First-principles data

Within DFT-HSE06, VSbO3 (space group R-3) is found to have a calculated direct gap Eg^dir of 2.68 eV.

rhombohedral SrTiB2O6 (space group R-3) was studied in DFT-r2SCAN, where its calculated direct gap Eg^dir equals 3.59 eV and its bandgap calculated with spin–orbit coupling (SOC) equals 3.48 eV.

Within r2SCANh, monoclinic SnGeTe2 (space group Cm) is found to have a calculated direct gap Eg^dir of 0.95 eV, a mass per unit volume of 6.06 g/cm3 and an energy above the lowest-energy combination of other phases of 33 meV/atom.

hexagonal Cu2K2SeS (space group P-6m2) was studied in DFT-HSE06, where its calculated direct gap Eg^dir equals 1.37 eV and its bandgap calculated with spin–orbit coupling (SOC) equals 1.33 eV.

Within DFT-HSE06, rhombohedral calcium ytterbium selenide (CaYbSe2) (space group R-3m) is found to have a calculated direct gap Eg^dir of 1.71 eV, a bandgap calculated with spin–orbit coupling (SOC) of 1.01 eV, a mass per unit volume of 5.84 g/cm3 and an energy above the lowest-energy combination of other phases of 0 meV/atom.

Within DFT-HSE06, orthorhombic radium gallium nitride (Ra3GaN3) (space group Pnma) is found to have a calculated direct gap Eg^dir of 1.03 eV.

Within DFT-HSE06, tetragonal silicon ditelluride (SiTe2) (space group I-42d) is found to have a calculated direct gap Eg^dir of 2.24 eV, a bandgap calculated with spin–orbit coupling (SOC) of 1.61 eV, a mass per unit volume of 4.53 g/cm3 and an energy above the lowest-energy combination of other phases of 15 meV/atom. In the lab, SiTe2 (phase not stated) shows a density of 4.39 g/cm³.

Within DFT-HSE06, NiAs-type BaO (space group P63/mmc) is found to have a calculated direct gap Eg^dir of 3.84 eV and a bandgap calculated with spin–orbit coupling (SOC) of 3.80 eV. When BaO (NaCl type, Fm-3m) is measured, the smallest direct gap is 3.98 eV (single crystal, 2 K, direct gap at X point). When BaO (rocksalt, Fm-3m) is measured, the band gap is 4.0 eV.

tetragonal In2ZnSiAs4 (space group I-42m) was studied in DFT-HSE06, where its calculated direct gap Eg^dir equals 1.11 eV and its bandgap calculated with spin–orbit coupling (SOC) equals 0.99 eV.

Within DFT-HSE06, Sr2Mg2Sb3 (space group C2/m) is found to have a calculated direct gap Eg^dir of 0.88 eV.

Within r2SCAN+rVV10, trigonal Nb3TeIBr3Cl3 (space group P3m1) is found to have a calculated direct gap Eg^dir of 0.85 eV.

cubic Mg49Ge17Bi6Sb4 (space group F-43m) was studied in DFT-HSE06, where its calculated direct gap Eg^dir equals 0.86 eV, its bandgap calculated with spin–orbit coupling (SOC) equals 0.39 eV, its mass per unit volume equals 3.74 g/cm3 and its energy above the lowest-energy combination of other phases equals 41 meV/atom.

Within DFT-HSE06, tetragonal In2GeSe (space group I-42d) is found to have a calculated direct gap Eg^dir of 0.39 eV, a mass per unit volume of 5.33 g/cm3 and an energy above the lowest-energy combination of other phases of 20 meV/atom.

tetragonal thallium zinc gold telluride (TlZn2AuTe4) (space group I-42m) was studied in DFT-HSE06, where its calculated direct gap Eg^dir equals 0.36 eV.

Within DFT-r2SCAN, rhombohedral Sc2GeTe3Se (space group R3m) is found to have a calculated direct gap Eg^dir of 1.20 eV.

monoclinic calcium nickel oxide (CaNi4O8) (space group P2_1/m) was studied in r2SCAN+U, where its calculated direct gap Eg^dir equals 1.13 eV.

Within DFT-HSE06, Cs3GeTe3 (space group C2/c) is found to have a calculated direct gap Eg^dir of 1.93 eV.

monoclinic MnSb2S4 (space group C2/m) was studied in DFT-HSE06, where its calculated direct gap Eg^dir equals 2.07 eV.

tetragonal gallium aluminum nitride (GaAl2N3) (space group I-4m2) was studied in DFT-HSE06, where its calculated direct gap Eg^dir equals 4.58 eV, its bandgap calculated with spin–orbit coupling (SOC) equals 4.45 eV, its mass per unit volume equals 4.28 g/cm3 and its energy above the lowest-energy combination of other phases equals 23 meV/atom. In the lab, GaAl2N3 (alloy, P63mc) shows a band gap of 4.87 eV (film, optical transmittance and reflectance).

Within DFT-HSE06, tetragonal Al4GeSiTe2 (space group I-42m) is found to have a calculated direct gap Eg^dir of 1.81 eV.

rhombohedral Y2CS (space group R-3m) was studied in DFT-HSE06, where its calculated direct gap Eg^dir equals 0.74 eV.

rhombohedral Pr2Sr2As3Br (space group R-3m) was studied in DFT-HSE06 (remark: 4f levels left out), where its calculated direct gap Eg^dir equals 1.06 eV.

Within DFT-HSE06, orthorhombic aluminum arsenate (AlAsO4) (space group Cmmm) is found to have a calculated direct gap Eg^dir of 3.58 eV.

Within DFT-HSE06, orthorhombic InSbTe (space group Pnma) is found to have a calculated direct gap Eg^dir of 0.77 eV.